Computed values

r2SCAN predicts that BaIr3Zn2 (space group P6/mmm) has a states at the Fermi level per eV per atom of its element (Ba 5d) of 0.14, a states at the Fermi level per eV per atom of its element (Ir 5d) of 1.55 and a states at the Fermi level per eV per atom of its element (Zn 3d) of 0.037.
HSE06 gives C24H26N8 (space group P-1) a calculated band gap of 3.73 eV.
r2SCAN+rVV10 gives MgIn12Bi7 (space group R-3) a formation energy of 0.03 eV per atom.
r2SCAN predicts that LiMgVO4 (space group Cmcm) has an elastic constant (C11) of 223 GPa, an elastic constant (C12) of 50.7 GPa, an elastic constant (C13) of 37.9 GPa, an elastic constant (C22) of 202 GPa, an elastic constant (C23) of 75.4 GPa and an elastic constant (C33) of 189 GPa.
r2SCAN predicts that La3Al3Si2 (space group Cmcm) has a mean Bader basin volume (La) of 25.1 Å³, a mean Bader basin volume (Al) of 19.2 Å³ and a mean Bader basin volume (Si) of 32.1 Å³.
r2SCAN+U+rVV10 gives CsKCuBr4 (space group P21/m) a quadrupole coupling size (K) of 1.79 MHz, a highest NQR line (K) of 0.901 MHz, a field gradient Vzz (Cu) of -14.8 ×10²¹ V/m², a field gradient's asymmetry (Cu) of 0.23, a quadrupole coupling size (Cu) of 78.5 MHz and a highest NQR line (Cu) of 39.6 MHz.
r2SCAN predicts that Sr2Zn15Ga2 (space group R-3m) has a reflectance (450 nm) of 74 %, a reflectance (550 nm) of 72 %, a reflectance (633 nm) of 71 % and a reflectance (650 nm) of 70 %.
r2SCAN shifted to the HSE06 gap gives RbAgRhF6 (space group P312) a refractive index at long wavelengths of 1.85, an electronic permittivity of 3.43, a birefringence at long wavelengths of 0.445, a birefringence at 589 nm of 0.317, an onset of direct absorption at 1 per μm of 1.51 eV and a calculated onset above band gap of 0.04 eV.
r2SCAN shifted to the HSE06 gap gives RbLiRuO4 (space group P63) a calculated onset above band gap of 0.01 eV, an onset of direct absorption at 10 per μm of 2.81 eV, a direct absorption at 589 nm of 0.00 per μm and an efficiency of an ideal solar cell 0.5 μm thick by direct absorption of 6.0 %.
r2SCAN predicts that CaPtP (space group I41md) has a states at the Fermi level per eV per atom of its element (Ca 3d) of 0.16, a states at the Fermi level per eV per atom of its element (Pt 5d) of 0.27 and a states at the Fermi level per eV per atom of its element (P 3p) of 0.38.
As measured, Lu2Si2O7 (C2/m) has an optical gap of 7.15 eV (10 K, exciton peak in synchrotron VUV luminescence excitation). GW (G0W0 from r2SCAN) gives Lu2Si2O7 (lutetium pyrosilicate) (space group P21/c) a calculated band gap of 7.69 eV.
r2SCAN predicts that LiSrGa (space group I4/mmm) has an interband ε2 (0.5 eV) of 9.7, an interband ε2 (0.75 eV) of 4.7, an interband ε2 (1 eV) of 7.1, an interband ε2 (1.25 eV) of 22, an interband ε2 (1.5 eV) of 27 and an interband ε2 (2 eV) of 17.
r2SCAN gives La2NiRh4Ge3 (space group P-4m2) an elastic constant (C11) of 192 GPa, an elastic constant (C12) of 107 GPa, an elastic constant (C13) of 122 GPa, an elastic constant (C33) of 195 GPa, an elastic constant (C44) of 46.4 GPa and an elastic constant (C66) of 51.0 GPa.
r2SCAN+rVV10 predicts that Rb2PbHg2Se4 (space group C2/m) has an electron density of states mass of 0.50 m_e, an effective density of conduction states at 300 K of 8.8e+18 per cm³, a distance to the next conduction band of 0.33 eV, a hole mass of 1.0 m_e, a hole density of states mass of 3.5 m_e and an effective density of valence states at 300 K of 1.6e+20 per cm³.
r2SCAN predicts that Ca2Zn2Ge3 (space group Cmcm) has a states at the Fermi level per eV per atom of its element (Ca 3d) of 0.26, a states at the Fermi level per eV per atom of its element (Zn 3d) of 0.007, a states at the Fermi level per eV per atom of its element (Ge 4s) of 0.034 and a states at the Fermi level per eV per atom of its element (Ge 4p) of 0.20.
r2SCAN gives Ta3AuN (space group Cmcm) a states at the Fermi level of 0.43 per eV per atom.